We ran GGA-PBEsol on PtPdSi2(100) in Pmn21, #31 (7.1-Å-thick slab) and found that its work function Φ is 4.9 eV.

We ran GGA-PBEsol on IrGa3(100) in P42/mnm, #136 (9.7-Å-thick slab) and found that its work function Φ is 4.8 eV.

When a freestanding sheet of TaS2 in R-3m, #166 (1L) is calculated with LDA, the work function Φ is 5.3 eV. Experiment gives TaS2 (P63/mmc) a work function of 5.6 eV.

We ran LDA on Hf3ZrN4(010) in C2/m, #12 (4.8-Å-thick slab) and found that its work function Φ is 3.4 eV.

We ran GGA-PBE on Ni3Cu3Al2(11-20) in R-3m, #166 (8.1-Å-thick slab) and found that its work function Φ is 4.8 eV.

When a neutral Sb vacancy (3-fold site) in a sheet of Sb2Se3 (30-atom cell) is calculated with GGA-PBE (remark: doubtful), the work function Φ is 5.3 eV.

We ran GGA-PBEsol on a slab model of the (311) surface of Sr (t ≈ 8 Å, outermost Sr atoms replaced with Pb) and found that its work function Φ is 2.8 eV.

When a slab model of the (110) surface of AgCuAl2 (thickness t ≈ 8 Å) is calculated with LDA, the work function Φ is 4.6 eV.

We ran LDA on a sheet of FeNiI2Br2 (remark: doubtful) and found that its work function Φ is 5.2 eV.

When Ni4InSb(11-20) in P-6m2, #187 (4.3-Å-thick slab) is calculated with LDA, the work function Φ is 4.7 eV.

We ran GGA-PBEsol on ThReB4(010) in Cmmm, #65 (4.8-Å-thick slab) and found that its work function Φ is 3.3 eV.

When the (010) surface of VCoCu in Imm2 (14.0 Å film) is calculated with GGA-PBEsol, the work function Φ is 4.6 eV.

We ran GGA-PBEsol on a slab model of the (100) surface of Ti2WSi6 (t_film ≈ 8 Å, surface ∥ parent {001}_tet, Ge replacing the outermost Si) and found that its work function Φ is 4.8 eV.

We ran GGA-PBEsol on TiTaGe2Si2(110) in F222, #22 (8.5-Å-thick slab) and found that its work function Φ is 4.3 eV.

When a slab model of the (111) surface of Mg3Cd (t ≈ 8 Å, outermost Cd atoms replaced with Ag) is calculated with revPBE, the work function Φ is 3.4 eV.

When a freestanding sheet of HfSnSe2Te2 in Pm, #6 (1L) is calculated with PBE+D3(BJ) (remark: doubtful), the work function Φ is 5.2 eV.